First-principles data

PBEsol predicts that cubic YbPd3B (Pm-3m, no. 221) (remark: doubtful) has a lattice constant a of 4.204 Å and a mean distance to the nearest neighbour of 2.276 Å. Experiment gives YbPd3B (Pm-3m) a = 4.088 Å (diffraction).
r2SCAN predicts that tetragonal Ca2Mo2NO5 (P4/mmm, no. 123) has a density of states within about 0.2 eV of the Fermi level of 0.230 states/eV per atom.
HSE06 predicts that monoclinic AuBiTe (C2/c, no. 15) has an energy of formation of -0.14 eV/atom.
AM05 gives zvyagintsevite (Pd3Pb) a reflectance at 589 nm of 70.28 %, a refractive index at 589 nm of 3.083, an extinction coefficient at 589 nm of 4.983, a refractive index at 193 nm of 1.174 and an extinction coefficient at 193 nm of 1.817.
r2SCAN predicts that orthorhombic ordered In0.5Al0.5As0.75Sb0.25 (Fmm2, no. 42) (with the lattice vectors of In2Ga2As3Sb) has a mean distance to the nearest neighbour of 2.542 Å and a mean distance from the Al site to its 4 nearest neighbours of 2.532 Å.
SG4 predicts that monoclinic calcium pyrotantalate (C2/m, no. 12) has a volume of 16.0 Å³/atom. Experimentally, Ca2Ta2O7 (Fd-3m) has a volume of 12.67 Å³/atom (diffraction).
PET-MAD-S 1.6 (machine-learned potential) gives Ag3ZrF7 (R3m) a volume of 14.1 Å³/atom.
PBEsol gives ZrSi (Cmmm) (on the lattice of TiSi) a bulk modulus of 267 GPa.
PBEsol predicts that PtFe4Ni3 (C2) (+4.5% uniaxial strain along [100]) has a volume of 11.7 Å³/atom.
r2SCAN+SOC predicts that monoclinic Cu2Ni3Sn2 (Cm, no. 8) has a density of states within about 0.2 eV of the Fermi level of 0.617 states/eV per atom.
LDA predicts that triclinic aluminum arsenate (P1, no. 1) (remark: doubtful: it includes the strain energy of another functional's geometry) has an energy of formation of -2.01 eV/atom. As measured, AlAsO4 (P3121) has a formation enthalpy of -1431.1 kJ/mol (298.15 K).
HISS gives orthorhombic Co3Zn2B2 (Cmmm, no. 65) (spin-polarized, FM) (remark: doubtful: the cell isn't fully relaxed) a density of states within about 0.4 eV of the Fermi level of 0.152 states/eV per atom, a spin polarisation near the Fermi level of 23.55 % and a largest spin moment on one atom of 1.877 μB.
PBEsol predicts that monoclinic NaHTe (P21/m, no. 11) has a mean distance from the Te site to its first shell of neighbours of 1.689 Å.
PBEsol predicts that tetragonal Li8Ge (I4/mmm, no. 139) has a volume of 17.6 Å³/atom.
PET-OMAD-S (machine-learned potential) predicts that tetragonal Mg4InSe5 (I4/mmm, no. 139) has an energy of formation of -1.08 eV/atom.
PBEsol gives tetragonal VW2 (I4/mmm, no. 139) a volume of 14.7 Å³/atom.
HSE06 predicts that rhombohedral In3Ga4P4As3 (R3m, no. 160) ((0001) biaxial strain, ε = -3%) (remark: doubtful: the cell may not be fully relaxed) has a lattice constant c of 70.97 Å, a shortest distance from Ga to its first shell of neighbours of 2.361 Å, a longest distance from Ga to its first shell of neighbours of 2.459 Å and a strain normal to the (0001) plane of 1.571 %.
r2SCAN gives orthorhombic Mg2CuGaSe4 (Aem2, no. 39) an energy of formation of -0.99 eV/atom.
OFR2 predicts that rhombohedral ZrNb2WC4 (R3m, no. 160) has a volume of 11.3 Å³/atom.
HSE06+D3 predicts that CClN (I4mm) has a density of 1.378 g/cm³, a mean distance to the nearest neighbour of 1.306 Å, a lattice constant a of 5.118 Å, a lattice constant c of 5.654 Å and a mean distance from the Cl site to its first shell of neighbours of 1.605 Å.
r2SCAN predicts that BaTeBr6 (C2/m) has an energy of formation of -1.29 eV/atom.
vdW-DF-C09 predicts that trigonal NbCrSi3C5 (P3m1, no. 156) (remark: doubtful: it includes the strain energy of another functional's geometry) has an energy of formation of 0.05 eV/atom.
HLE17 predicts that trigonal Co2AlSi2 (P-3m1, no. 164) ((0001) biaxial strain, ε = -3%) has a calculated band gap of 0.00 eV.
HSEsol predicts that β-tungsten diphosphide has a density of states within about 0.2 eV of the Fermi level of 0.122 states/eV per atom.
TPSS predicts that tetragonal Sc2PtAl4Pb2 (I4/mmm, no. 139) (with the lattice vectors of Sc2PtAl4Ge2) has a density of states within about 0.2 eV of the Fermi level of 0.318 states/eV per atom.
HSE06 gives cubic TiAg2Al (Fm-3m, no. 225) an elastic constant C44 of 78.09 GPa and a Poisson's ratio (Hill average) of 0.379.
HISS predicts that hexagonal Sr2AuCuP2 (P-6m2, no. 187) has a bulk modulus of 71 GPa.
r2SCAN gives tetragonal InMnOSe (P4/nmm, no. 129) a density of states within about 0.2 eV of the Fermi level of 0.566 states/eV per atom, a spin polarisation near the Fermi level of 67.91 % and a largest spin moment on one atom of 4.085 μB.
r2SCAN gives tetragonal Ag2FeCuBi2O8 (P-4, no. 81) an energy of formation of -0.67 eV/atom.
LDA gives rhombohedral CsNaInBi (R3m, no. 160) a calculated band gap of 0.38 eV.
r2SCAN predicts that tetragonal Fe2ZrSn2 (I4/mmm, no. 139) has a density of states within about 0.2 eV of the Fermi level of 0.426 states/eV per atom, a spin polarisation near the Fermi level of -26.04 % and a largest spin moment on one atom of 2.799 μB.
PET-OMAD-S (machine-learned potential) gives WTi2Si2C5 (R3m) a lowest optical phonon at the zone centre (negative if imaginary) of 56.84 cm⁻¹.